Sn2SiGeSe6 (P2_1); r²SCAN+rVV10; calculated density 4.938 g/cm³; average nearest-neighbor distance 2.396 angstrom; unit-cell parameter a 7.167 angstrom; length of lattice vector b 10.50 angstrom; unit-cell parameter c 7.520 angstrom; β angle of the conventional unit cell 105.1 °
HgCdSeTe (I212121); r²SCAN; calculated density 6.684 g/cm³; average nearest-neighbor distance 2.720 angstrom; unit-cell parameter a 6.374 angstrom; length of lattice vector b 6.377 angstrom; unit-cell parameter c 12.70 angstrom; mean distance between the mercury site and the 4 closest atoms 2.769 angstrom
Zr3AgZn2 (P4mm); r²SCAN; calculated density 7.413 g/cm³; average nearest-neighbor distance 2.835 angstrom; unit-cell parameter a 3.175 angstrom; unit-cell parameter c 11.39 angstrom; mean distance between the silver site and the 14 closest atoms 3.069 angstrom
CdAlAsSe (R3m); r²SCAN; calculated density 4.794 g/cm³; average nearest-neighbor distance 2.483 angstrom; unit-cell parameter a 4.121 angstrom; unit-cell parameter c 20.73 angstrom; mean distance between the aluminum site and the 4 closest atoms 2.471 angstrom
Al4N2PAs (I-4); r²SCAN; calculated density 3.338 g/cm³; average nearest-neighbor distance 2.051 angstrom; unit-cell parameter a 4.993 angstrom; unit-cell parameter c 9.652 angstrom; average bond length from Al to its 2 closest atoms 1.944 angstrom
VNi5 (P4/mmm); r²SCAN; calculated density 8.772 g/cm³; average nearest-neighbor distance 2.462 angstrom; unit-cell parameter a 2.478 angstrom; unit-cell parameter c 10.62 angstrom; mean distance between the nickel site and the 12 closest atoms 2.479 angstrom
cubic BAs (F-43m), +2% uniaxial strain along [001]; r²SCAN; calculated density 5.127 g/cm³; average nearest-neighbor distance 2.082 angstrom; d_min(B–first shell) 2.082 angstrom; distance from boron to the furthest atom in its first coordination sphere 2.082 angstrom; ⟨ε⊥⟩ -0.351 %; vs measured: unstrained BAs (zincblende, F-43m): density = 5.22 g/cm³ (300 K)
CsNaOsO4 (I-4); HSE; calculated density 4.054 g/cm³; average nearest-neighbor distance 2.052 angstrom; unit-cell parameter a 6.437 angstrom; unit-cell parameter c 8.110 angstrom; mean distance between the cesium site and the 8 closest atoms 3.242 angstrom
CdIn2Se2Te2 (C2); r²SCAN; calculated density 5.435 g/cm³; average nearest-neighbor distance 2.683 angstrom; unit-cell parameter a 8.630 angstrom; length of lattice vector b 12.01 angstrom; unit-cell parameter c 6.166 angstrom; β angle of the conventional unit cell 133.8 °
FeCo4 (I4/m); GGA-PBEsol; calculated density 9.144 g/cm³; average nearest-neighbor distance 2.438 angstrom; unit-cell parameter a 5.514 angstrom; unit-cell parameter c 3.483 angstrom; mean distance between the cobalt site and the 12 closest atoms 2.464 angstrom
Sc2InYN4 (P2/m); r²SCAN; calculated density 5.799 g/cm³; average nearest-neighbor distance 2.288 angstrom; unit-cell parameter a 5.656 angstrom; length of lattice vector b 3.291 angstrom; unit-cell parameter c 5.716 angstrom; β angle of the conventional unit cell 109.8 °
In3P2As (P3m1); GGA-PBEsol; calculated density 5.060 g/cm³; average nearest-neighbor distance 2.560 angstrom; unit-cell parameter a 4.207 angstrom; unit-cell parameter c 10.31 angstrom; mean distance between the indium site and the 4 closest atoms 2.577 angstrom
ZrSe (Cmcm); GGA-PBEsol; calculated density 7.336 g/cm³; average nearest-neighbor distance 2.724 angstrom; unit-cell parameter a 3.470 angstrom; length of lattice vector b 6.020 angstrom; unit-cell parameter c 7.377 angstrom; d_min(Zr–any atom) 2.724 angstrom
KNbO2 (R3m); r²SCAN; calculated density 5.351 g/cm³; average nearest-neighbor distance 2.267 angstrom; unit-cell parameter a 3.004 angstrom; unit-cell parameter c 19.53 angstrom; mean distance between the potassium site and the 6 closest atoms 2.623 angstrom
PdIn2 (P4/nmm); r²SCAN; calculated density 8.818 g/cm³; average nearest-neighbor distance 2.713 angstrom; unit-cell parameter a 3.748 angstrom; unit-cell parameter c 9.010 angstrom; mean distance between the palladium site and the 9 closest atoms 2.929 angstrom
HgMg3TeSe3 (Amm2); r²SCAN; calculated density 4.621 g/cm³; average nearest-neighbor distance 2.627 angstrom; unit-cell parameter a 4.352 angstrom; length of lattice vector b 8.697 angstrom; unit-cell parameter c 12.11 angstrom; average bond length from Te to its 4 closest atoms 2.764 angstrom
SrAu2GeSn (Imm2); r²SCAN; calculated density 9.685 g/cm³; average nearest-neighbor distance 2.763 angstrom; unit-cell parameter a 4.322 angstrom; length of lattice vector b 4.499 angstrom; unit-cell parameter c 11.87 angstrom; mean distance between the germanium site and the 5 closest atoms 2.680 angstrom
AsGaO2S (P4mm); HSE06+D3; calculated density 4.969 g/cm³; average nearest-neighbor distance 2.038 angstrom; unit-cell parameter a 3.577 angstrom; unit-cell parameter c 5.452 angstrom; mean distance between the arsenic site and the 4 closest atoms 2.120 angstrom
KSbS (P2_1/m); r²SCAN; calculated density 3.033 g/cm³; average nearest-neighbor distance 2.626 angstrom; unit-cell parameter a 6.357 angstrom; length of lattice vector b 4.432 angstrom; unit-cell parameter c 7.577 angstrom; β angle of the conventional unit cell 98.31 °
Sc2In2O (R-3m); r²SCAN; calculated density 5.944 g/cm³; average nearest-neighbor distance 2.470 angstrom; unit-cell parameter a 3.289 angstrom; unit-cell parameter c 30.02 angstrom; mean distance between the oxygen site and the 6 closest atoms 2.237 angstrom
Sc6Pd4AlIn (I4/mmm); r²SCAN; calculated density 6.112 g/cm³; average nearest-neighbor distance 2.860 angstrom; unit-cell parameter a 4.676 angstrom; unit-cell parameter c 20.80 angstrom; mean distance between the palladium site and the 8 closest atoms 2.853 angstrom
BaMgPF (P4/nmm); r²SCAN; calculated density 3.958 g/cm³; average nearest-neighbor distance 2.620 angstrom; unit-cell parameter a 4.319 angstrom; unit-cell parameter c 9.518 angstrom; mean distance between the phosphorus site and the 4 closest atoms 2.601 angstrom; vs measured: a = 4.31, c = 9.503 Å (LaOAgS-type (1111) tetragonal, 293 K, powder XRD)
Sc2GeTe4 (R-3m); r²SCAN+D3(BJ); calculated density 5.161 g/cm³; average nearest-neighbor distance 2.797 angstrom; unit-cell parameter a 3.913 angstrom; unit-cell parameter c 48.99 angstrom; mean distance between the tellurium site and the 3 closest atoms 2.799 angstrom
Cs4Mg2Cd2As3P (Fmm2); HSE; calculated density 4.669 g/cm³; average nearest-neighbor distance 3.019 angstrom; unit-cell parameter a 9.223 angstrom; length of lattice vector b 9.227 angstrom; unit-cell parameter c 17.73 angstrom; average bond length from P to its 4 closest atoms 2.698 angstrom
BaRuPb2O6 (R-3); r²SCAN; calculated density 7.806 g/cm³; average nearest-neighbor distance 2.106 angstrom; unit-cell parameter a 6.338 angstrom; unit-cell parameter c 13.74 angstrom; mean distance between the barium site and the 6 closest atoms 2.635 angstrom
Co3PtSi8 (Pm-3m); r²SCAN; calculated density 6.217 g/cm³; average nearest-neighbor distance 2.326 angstrom; unit-cell parameter a 5.421 angstrom; average bond length from Co to its 8 closest atoms 2.315 angstrom; average bond length from Pt to its 8 closest atoms 2.452 angstrom
SrSnO3 (R-3); r²SCAN; calculated density 5.708 g/cm³; average nearest-neighbor distance 2.144 angstrom; unit-cell parameter a 5.621 angstrom; unit-cell parameter c 16.22 angstrom; mean distance between the strontium site and the 6 closest atoms 2.537 angstrom; vs measured: SrSnO3 (perovskite, Pnma): density = 6.434 g/cm³ (from unit-cell volume)
In2AlGa3P4Sb2 (Cm); r²SCAN; calculated density 4.624 g/cm³; average nearest-neighbor distance 2.464 angstrom; unit-cell parameter a 18.05 angstrom; length of lattice vector b 4.119 angstrom; unit-cell parameter c 8.290 angstrom; β angle of the conventional unit cell 103.8 °
HgTlAlSeTe3 (P1); HSE; calculated density 6.418 g/cm³; average nearest-neighbor distance 2.595 angstrom; unit-cell parameter a 6.107 angstrom; length of lattice vector b 6.130 angstrom; unit-cell parameter c 7.498 angstrom; mean distance between the mercury site and the 4 closest atoms 2.809 angstrom
BaNaN (I4mm); GGA-PBEsol; calculated density 4.816 g/cm³; average nearest-neighbor distance 2.456 angstrom; unit-cell parameter a 3.939 angstrom; unit-cell parameter c 7.747 angstrom; mean first-shell distance ⟨R⟩ for the Na site 2.358 angstrom
HfMoGa (Imma); r²SCAN; calculated density 11.05 g/cm³; average nearest-neighbor distance 2.770 angstrom; unit-cell parameter a 5.242 angstrom; length of lattice vector b 5.269 angstrom; unit-cell parameter c 7.490 angstrom; mean distance between the molybdenum site and the 6 closest atoms 2.632 angstrom
Ca3Ti2O7 (I4/mmm); HSE; calculated density 3.796 g/cm³; average nearest-neighbor distance 2.044 angstrom; unit-cell parameter a 3.838 angstrom; unit-cell parameter c 19.48 angstrom; mean first-shell distance ⟨R⟩ for the Ca site 2.645 angstrom; vs measured: Ca3Ti2O7 (Cmc21): density = 3.75 g/cm³ (annealed at 1200 C)